ditantalum pentoxide (Ta₂O₅) (Cmmm); LAK; calculated band gap 2.89 eV [experiment: Ta2O5 (phase not stated): band gap 4.0 eV (approximate)]
Al₂GeSiO₇(010) slab (Cm), film 11.8 angstroms in thickness; PBE0@PBE; calculated band gap 5.59 eV
K3P (P63/mmc); RPBE; calculated band gap 0.56 eV
β-PbO (Pbcm), sheet, 2 layers; HSEsol; calculated band gap 3.25 eV [experiment: bulk PbO (orthorhombic, Pbcm): band gap 2.7 eV (indirect)]
zinc monoxide (ZnO), (101̄0) face, film 11.2 angstroms in thickness; HSE06@PBE; calculated band gap 2.59 eV [experiment: bulk ZnO (P63mc): band gap 3.37 eV (powder, 10 K, photoluminescence)]
SnBaS₂, (010)-oriented slab, about 12 Å thick, with lead in place of the outermost barium; HSE06@PBE; calculated band gap 2.41 eV
Si₅C₃, atomically thin sheet; DFT-PBEsol; calculated band gap 1.19 eV
ordered PbS₀.₅Se₀.₅(112̄0) slab (P3m1), film 10.4 angstroms in thickness; hybrid DFT (HSE06); calculated band gap 0.92 eV [experiment: bulk PbS0.5Se0.5 (alloy, Fm-3m): band gap 0.33 eV (300 K)]
InAlS3 (Cm), sheet, 2 layers; HSE06@PBE; calculated band gap 1.95 eV
GaTlSeTe (R3m), atomically thin sheet, 2-layer-thick film; DFT-PBEsol; calculated band gap 0.00 eV
Nb₂Ta₃HfN₆ (Cm); DFT (r2SCAN); calculated band gap 0.00 eV
tungsten(IV) oxide (WO₂) (P6₃/mmc), atomically thin sheet, layer count 1; DFT (LDA); calculated band gap 1.39 eV
ordered Ta₀.₅Nb₀.₅Bi(010) slab (Imm2), film 5.8 angstroms in thickness; hybrid DFT (HSE06) (remark: doubtful: the step to a band edge, which was taken from another method's bands, may not hold here); calculated band gap 0.00 eV
wurtzite InP (P63mc); DFT-PBEsol; calculated band gap 0.63 eV [experiment: InP (P63mc): band gap 1.42 eV (nanostructure, 300 K, photoluminescence)]
ferroelectric lithium metatantalate (R3c); GW (G0W0 from PBEsol); calculated band gap 5.49 eV [experiment: band gap 4.7 eV]
CaSrN(110) slab (P2/m), film 6.3 angstroms in thickness; DFT-PBEsol; calculated band gap 0.00 eV